{"compound": "Heusler FeCo2Si", "method": "PET-OMat-S (machine-learned potential)", "longitudinal speed of sound in a polycrystal [km/s]": 6.016, "transverse speed of sound in a polycrystal [km/s]": 2.956, "elastic Debye temperature [K]": 443.2}
{"compound": "MoO3", "space_group": "Pm-3m", "system": "on the lattice of ReO3", "method": "PET-OMAD-S (machine-learned potential)", "longitudinal speed of sound in a polycrystal [km/s]": 9.537, "transverse speed of sound in a polycrystal [km/s]": 5.151, "elastic Debye temperature [K]": 724.9, "experimental value": "unstrained MoO3 (Pnma): Debye temperature 340 K (calorimetric, specific heat)"}
{"compound": "RbNbO3", "space_group": "Pm-3m", "method": "MACE-MPA-0 (machine-learned potential)", "longitudinal speed of sound in a polycrystal [km/s]": 7.461, "transverse speed of sound in a polycrystal [km/s]": 4.418, "elastic Debye temperature [K]": 607.4}
{"compound": "fcc Cu", "method": "GFN1-xTB (tight binding)", "longitudinal speed of sound in a polycrystal [km/s]": 3.578, "transverse speed of sound in a polycrystal [km/s]": 1.563, "elastic Debye temperature [K]": 218.2, "experimental value": "longitudinal speed of sound 4700 m/s (typical value), transverse speed of sound 2.27 km/s (298 K), Debye temperature 315 K (fcc)"}
{"compound": "B1 InN", "method": "GGA-PBE", "longitudinal speed of sound in a polycrystal [km/s]": 5.909, "transverse speed of sound in a polycrystal [km/s]": 3.396, "elastic Debye temperature [K]": 477.8, "experimental value": "InN (P63mc): Debye temperature 674 K (300 K)"}
{"compound": "YScAuGa", "space_group": "F-43m", "method": "PET-OMat-S (machine-learned potential)", "longitudinal speed of sound in a polycrystal [km/s]": 3.573, "transverse speed of sound in a polycrystal [km/s]": 1.363, "elastic Debye temperature [K]": 165.2}
{"compound": "Pd", "space_group": "Fm-3m", "method": "GFN1-xTB (tight binding)", "longitudinal speed of sound in a polycrystal [km/s]": 3.791, "transverse speed of sound in a polycrystal [km/s]": 0.857, "elastic Debye temperature [K]": 116.1, "experimental value": "longitudinal speed of sound 4.68 km/s (polycrystal), transverse speed of sound 1900 m/s (fcc), Debye temperature 267 K"}
{"compound": "NiAs-type CoAs", "method": "GGA-PBEsol", "longitudinal speed of sound in a polycrystal [km/s]": 5.944, "transverse speed of sound in a polycrystal [km/s]": 3.153, "elastic Debye temperature [K]": 443.7, "experimental value": "CoAs (orthorhombic MnP-type, Pnma): Debye temperature 397 K (single crystal, calorimetric, heat capacity)"}